Calculated properties

AlHg2CuSe4 (space group I-4, No. 82) was studied in DFT-HSE06, where its calculated direct gap E_g^dir equals 0.88 eV. Ga5CuS8 (space group C2, No. 5) was studied in DFT-r2SCAN, where its shear modulus μ equals 32 GPa and its Young's modulus (Y) equals 80 GPa. Al2BiAs (space group I-42d) was studied in r2SCAN's bands fitted to HSE06's (with spin-orbit coupling), where its HSE06+SOC band gap of the bands used equals 1.08 eV. The (1 1 1) surface of MgCu2-type Fe2Zr was studied in DFT-r2SCAN, where its γ_surf equals 2.42 J/m². GaY5S4 (space group I4/m, No. 87) was studied in DFT-r2SCAN, where its electron-phonon resistivity at 300 K equals 26.2 μΩ·cm. The (1 1 0) surface of cadmium selenite (CdSeO3) (space group Pnma, No. 62) was studied in r2SCAN+rVV10, where its γ_surf equals 0.65 J/m². The (013) surface of NbICl3 (space group Immm) was studied in r2SCAN+rVV10, where its γ_surf equals 0.13 J/m². Ta8Cr3O24 (space group Pmm2, No. 25) was studied in Boltzmann equation in r2SCAN+U, where its relative contribution of phonon coherences to the lattice thermal conductivity at 300 K (BTE, r2SCAN+U) equals 9.94 % and its average phonon linewidth-to-frequency ratio at 300 K from the Boltzmann transport equation with r2SCAN+U equals 2.10 %. Within DFT-r2SCAN, Pd6Ba2As5 (space group I4/mmm, No. 139) is found to have a r2SCAN resistivity of a square wire of width 8 nm at 300 K, including any spin-orbit correction of 60.4 μΩ·cm, an electron Drude lifetime τ_D at T = 300 K from r2SCAN, with spin–orbit correction if any of 3.6 fs, a phonon-limited resistivity at 77 K from the Ziman formula (r2SCAN, including any spin-orbit correction) of 16.68 μΩ·cm, a ħω_p (r2SCAN, incl. any SOC correction) of 4.19 eV, a phonon-limited TCR at 300 K (r2SCAN, including any SOC correction) of 0.343 % per K and a r2SCAN electrical resistivity anisotropy ratio (max/min, including any SOC correction) of 7.43. Within DFT-r2SCAN, GaHf2 (space group I4/mcm, No. 140) is found to have a cell volume per atom of 19.6 A^3/atom. In experiments on GaHf2 (I4/mcm), the volume is 19.74 Å³/atom (diffraction). Within DFT-r2SCAN, the (1 1 0) surface of chalcopyrite BeGeAs2 is found to have a γ_surf of 0.92 J/m². NaSbP2Se6 (space group P21, No. 4) was studied in r2SCAN+rVV10, where its formation energy per atom equals -0.39 eV/atom. Co2La2Ge2N (space group C2/m, No. 12) was studied in DFT-r2SCAN, where its density ρ equals 7.25 g cm⁻³, its energy relative to the most stable decomposition products equals 58 meV per atom, its atomisation energy per atom equals 5.03 eV/atom and its density of states at the Fermi level equals 0.42 per eV per atom. Within r2SCAN+rVV10, the (1 1 1) surface of dipotassium pentafluoroaluminate (K2AlF5) (space group P4/mmm, No. 123) is found to have a γ_surf of 0.45 J/m². Within r2SCAN+U, CdCuRaF7 (space group P21/c, No. 14) is found to have a cell volume per atom of 14.3 A^3/atom. Within r2SCAN's bands fitted to HSE06's (without spin-orbit coupling), indium(II) telluride (InTe) (space group P63/mmc, No. 194) (temperature: 600, bands: hse06, carriers: holes, doping: 19) is found to have a HSE06 bandgap used in the calculation of 0.81 eV. K2CuCl5 (space group I4mm) (element: Cl, hole: whole) was studied in r2SCAN, with a whole hole, where its first-inflection energy of the chlorine K absorption edge with a full 1s core hole equals 2819.5 eV, its position of the first Cl K-edge XANES peak (full core hole) equals 2819.9 eV, its X-ray absorption cross section at the first maximum of the chlorine K edge in the full-core-hole approximation equals 0.027 Mb and its position of the most intense feature in the chlorine K-edge spectrum calculated with a full 1s hole equals 2826.9 eV. Al10Rh2Nd (space group Cmcm, No. 63) was studied in DFT-r2SCAN, where its bandwidth of hyperbolic dispersion equals 0.00 eV, its chroma C* equals 1, its lightness index L* equals 82, its a* value equals 0.00, its b* (yellowness/blueness) equals 1 and its lowest plasma energy ħω_p over all polarisations equals 2.48 eV. Within DFT-r2SCAN, Mn6LiO12 (space group P1, No. 1) is found to have a calculated electronic band gap of 0.27 eV. Sn5Ba3 (space group Cmcm, No. 63) was studied in linear response in r2SCAN, where its e-ph coupling parameter λ from the r²SCAN meta-GGA equals 0.50. Within r2SCAN+rVV10, VBa4N4 (space group P-1, No. 2) is found to have a lattice contribution to the thermal conductivity along a at 300 K (Boltzmann transport, r2SCAN functional) of 1.38 W/m·K, a component of the lattice thermal conductivity tensor along b at 300 K (DFT-r2SCAN, BTE) of 1.25 W/m·K, a κ_L,c(300 K) from DFT (r2SCAN) + phonon BTE of 1.14 W/m·K, a mean free path above which phonons carry half of the heat at 300 K (Boltzmann transport, r²SCAN) of 13.6 nm, a lattice contribution to the thermal conductivity at 300 K (directional average, single isotope per element, r2SCAN + BTE) of 1.29 W/m·K and a 4-phonon to total scattering rate ratio for heat-carrying modes (phonon BTE, r2SCAN, 300 K) of 8.1 %. pyrochlore lutetium dititanate was studied in DFT-r2SCAN, where its density ρ equals 7.41 g cm⁻³, its energy relative to the most stable decomposition products equals 19 meV per atom and its atomisation energy per atom equals 7.04 eV/atom. In experiments on it, the density is 7290 kg/m³, or 7.29 g/cm³. Within DFT-HSE06, Zr3Ba8Sb4O24 (space group P-3m1, No. 164) is found to have a net spin moment of 0.00 μB per atom. alpha-ThSi2-type lanthanum digermanide was studied in DFT-r2SCAN, where its shear modulus μ equals 18 GPa and its Young's modulus (Y) equals 49 GPa.